Simulation summary

Within LDA, zinc-blende AlP (F-43m) (-4.5% uniaxial strain along [110]) is found to have a volume of 19.5 Å³/atom. As measured, Ag2F (P-3m1) has a volume of 14.56 Å³/atom (diffraction). anti-CdI2-type Ag<sub>2</sub>F was studied in r²SCAN, where its volume equals 14.8 Å³/atom. Experimentally, unstrained CaCO3 (Pnma) has a volume of 11.35 Å³/atom (diffraction). orthorhombic CaCO<sub>3</sub> (Pnma) (-1.6% biaxial strain in the (001) plane) was studied in PET-OMat-S (machine-learned potential), where its volume equals 12.8 Å³/atom. Within EAM (force field), cubic Ni<sub>2</sub>AgCu (Fm-3m) is found to have a volume of 13.4 Å³/atom. Within LDA, tetragonal Pt<sub>2</sub>CuAl (P4/mmm) (+2.4% uniaxial strain along [001]) is found to have a volume of 13.4 Å³/atom. CaSe2 (I4/mmm) was studied in PBE+D3(BJ), where its volume equals 25.2 Å³/atom. Experimentally, Cr2O3 (R-3c) has a volume of 9.66 Å³/atom (diffraction). Within GGA-PBEsol, Cr2O3 (R-3c) is found to have a volume of 9.3 Å³/atom. As measured, SiO2 (P41212) has a volume of 14.11 Å³/atom (10 K, diffraction). alpha-cristobalite SiO<sub>2</sub> (P4<sub>1</sub>2<sub>1</sub>2) was studied in GGA-PBEsol, where its volume equals 14.9 Å³/atom. ZrTe2 (P-3m1) (+0.5% biaxial strain in the (0001) plane) was studied in PBE+D3(BJ), where its volume equals 28.3 Å³/atom. Within rev-vdW-DF2, monoclinic NbMoTe<sub>4</sub> (Cm) is found to have a volume of 27.1 Å³/atom. Within GGA-PBE, rhombohedral PbSnPBi (R3m) is found to have a volume of 35.0 Å³/atom. zinc-blende GaBi (F-43m) (-2% biaxial strain in the (110) plane) was studied in RPBE, where its volume equals 34.6 Å³/atom. Experimentally, TiN (Fm-3m) has a volume of 9.49 Å³/atom (diffraction). Within BLYP, delta-TiN is found to have a volume of 10.0 Å³/atom. Experiment gives Ag3Sn (Pmmn) at ambient pressure a volume of 18.49 Å³/atom (diffraction). Ag3Sn (P-6m2) (at 5 GPa) was studied in LDA, where its volume equals 17.3 Å³/atom. Within LDA, monoclinic ordered In<sub>0.25</sub>Ga<sub>0.5</sub>Al<sub>0.25</sub>As (Cm) (-0.75% uniaxial strain along [001]) is found to have a volume of 23.4 Å³/atom. Within GGA-PBE, trigonal ordered W<sub>0.5</sub>Mo<sub>0.5</sub>Al<sub>5</sub> (P312) is found to have a volume of 15.5 Å³/atom. Within rSCAN, rhombohedral NaAgIBr (R3m) is found to have a volume of 28.3 Å³/atom. Within GGA-PBE, FeB-type TiSi (Pnma) is found to have a volume of 14.9 Å³/atom. Within PET-OMat-S (machine-learned potential), Pt2LaZn (P4/mmm) is found to have a volume of 19.6 Å³/atom. Within GGA-PBEsol, rhombohedral TaMo<sub>3</sub> (R-3m) is found to have a volume of 15.8 Å³/atom. As measured, unstrained ZnS (P63mc) has a volume of 19.81 Å³/atom (diffraction). Within Stillinger-Weber (force field), wurtzite ZnS (+1% biaxial strain in the (0001) plane) is found to have a volume of 19.9 Å³/atom. tetragonal ordered PbS<sub>0.2</sub>Te<sub>0.8</sub> (I4/mmm) (+3% uniaxial strain along [100]) was studied in PET-OMAD-S (machine-learned potential), where its volume equals 32.2 Å³/atom. LiLaPbP2 (Pmmm) was studied in GGA-PBE, where its volume equals 22.2 Å³/atom. When InP (F-43m) at ambient pressure is measured, the volume is 25.03 Å³/atom (diffraction). wurtzite InP (P6<sub>3</sub>mc) (at 1 GPa) was studied in GFN1-xTB (tight binding), where its volume equals 26.3 Å³/atom.